First-principles data

Task: estimate the DFT-r2SCAN result for NaSrPaZrO6 [R3].
Answer: formation energy from the elements -3.41 eV per atom

Task: estimate the r²SCAN+rVV10 result for Na2Zr3As3S2 [I4/mmm] (face: (0 0 1)).
Answer: A({001})/A_total from the Wulff construction 49 %

Q: What does r²SCAN+rVV10 give for ScSbO3 [R-3]?
A: The density ρ is 4.44 g/cc, the energy relative to the most stable decomposition products is 52 meV per atom and the crystal binding energy relative to isolated atoms is 5.74 eV per atom.

Q: What does r²SCAN+U give for Sr6MgFe2WO14 [P4/n]?
A: The mass loss as O2 in the first decomposition step is 1.5 %.

Q: What does DFT-r2SCAN give for Sr3AcMnFeTi2O12 [I41/amd]?
A: The cell volume per atom is 11.9 Å³ per atom.

Task: estimate the DFT-r2SCAN result for RbBaHf6N9 [P312] (temperature: 1000, phases: crystal).
Answer: DFT-MD volume of the crystalline solid at 1000 K 15.34 Å³ per atom

Task: estimate the DFT-r2SCAN result for La3Tl [Pm-3m].
Answer: cell volume per atom 32.7 Å³ per atom
Experiment gives it a volume of 32.39 Å³/atom (diffraction).

Q: What does DFT-r2SCAN give for YRh2(21-30) [P63/mmc]?
A: The WF is 3.61 eV.